DFT results

PBE+D3(BJ) run on Janus SnSSe [P3m1] finished: lattice constant a = 3.749 Å, lattice constant c = 5.898 Å, density = 5.315 g/cm³, mean distance to the nearest neighbour = 2.640 Å, mean spacing of the layers = 5.898 Å
PBE+D3(BJ) run on SnGeS4 [P3m1, trigonal] finished: lattice constant a = 3.540 Å, lattice constant c = 11.56 Å
GGA-PBE run on CuSi2P3 [P3m1, trigonal], point defect Se_P (next to 4 Si), 1/12 substitution finished: lattice constant a = 3.797 Å, lattice constant c = 9.077 Å, mean distance from the doped site to its 4 nearest neighbours = 2.555 Å, change in volume per atom = 2.160 %
GGA-PBEsol run on Ni3O4 [I41/amd], F substituting for O, 1 in 16 (remark: doubtful) finished: lattice constant a = 5.702 Å, lattice constant c = 8.071 Å, mean distance from the doped site to its 4 nearest neighbours = 2.095 Å, change in volume per atom = 1.391 %
GGA-PBE run on Ru2PAs [Pmc2_1, orthorhombic] finished: lattice constant a = 3.208 Å, lattice constant b = 6.474 Å, lattice constant c = 5.676 Å, density = 8.679 g/cm³, mean distance to the nearest neighbour = 2.330 Å, shortest distance between two atoms = 2.263 Å
GGA-PBE run on BaCa2PAs [P4mm, tetragonal] finished: lattice constant a = 5.040 Å, lattice constant c = 7.222 Å
GGA-PBEsol run on CaCu5-type YNi5, point defect Fe_Ni (6-fold site), Fe doping level: 3.33% finished: lattice constant a = 4.816 Å, lattice constant c = 3.900 Å, mean distance from the doped site to its 6 nearest neighbours = 2.395 Å, change in volume per atom = 0.368 %
GGA-PBEsol run on LiIr3 [Imm2, orthorhombic] finished: lattice constant a = 2.668 Å, lattice constant b = 8.681 Å, lattice constant c = 4.654 Å; vs observed: a = 2.673, b = 8.695, c = 4.67 Å (diffraction, on the paper's own axes)
GGA-PBE run on NaS2 [I-42d], As substituting for S (4-fold site), 1 in 16 finished: lattice constant a = 9.783 Å, lattice constant c = 11.94 Å, mean distance from the doped site to its nearest neighbour = 2.207 Å, change in volume per atom = 1.966 %
GGA-PBE run on SrPbTi2O6 [Pmm2] finished: lattice constant a = 3.821 Å, lattice constant b = 7.679 Å, lattice constant c = 4.721 Å
GGA-PBE run on MoSTe, two-dimensional structure finished: lattice constant a = 3.367 Å, mean distance to the nearest neighbour = 2.533 Å, height between the outermost atoms = 3.376 Å, mean distance from Mo to its 6 nearest neighbours = 2.580 Å
GGA-PBE run on BaCaTi2O6 [Pmm2, orthorhombic] finished: lattice constant a = 3.869 Å, lattice constant b = 7.763 Å, lattice constant c = 4.374 Å
GGA-PBE run on Pt6GaBi [P4/mmm, tetragonal], point defect Hg_Ga, 1/4 substitution finished: lattice constant a = 4.097 Å, lattice constant c = 8.034 Å, mean distance from the doped site to its 12 nearest neighbours = 2.883 Å, change in volume per atom = 1.022 %
GGA-PBE run on PtPdSi2 [Pmc2_1, orthorhombic] finished: lattice constant a = 3.552 Å, lattice constant b = 6.080 Å, lattice constant c = 5.637 Å
GGA-PBE run on Cr2WMoN4 [P3m1], Ti substituting for Mo, 1 in 4 finished: lattice constant a = 2.798 Å, lattice constant c = 10.85 Å, mean distance from the doped site to its 6 nearest neighbours = 2.188 Å, change in volume per atom = -0.294 %
rev-vdW-DF2 run on WMoSSe3 [P3m1], P substituting for S, 1 in 4 finished: lattice constant a = 3.280 Å, lattice constant c = 12.70 Å, mean distance from the doped site to its 3 nearest neighbours = 2.429 Å, change in volume per atom = -0.678 %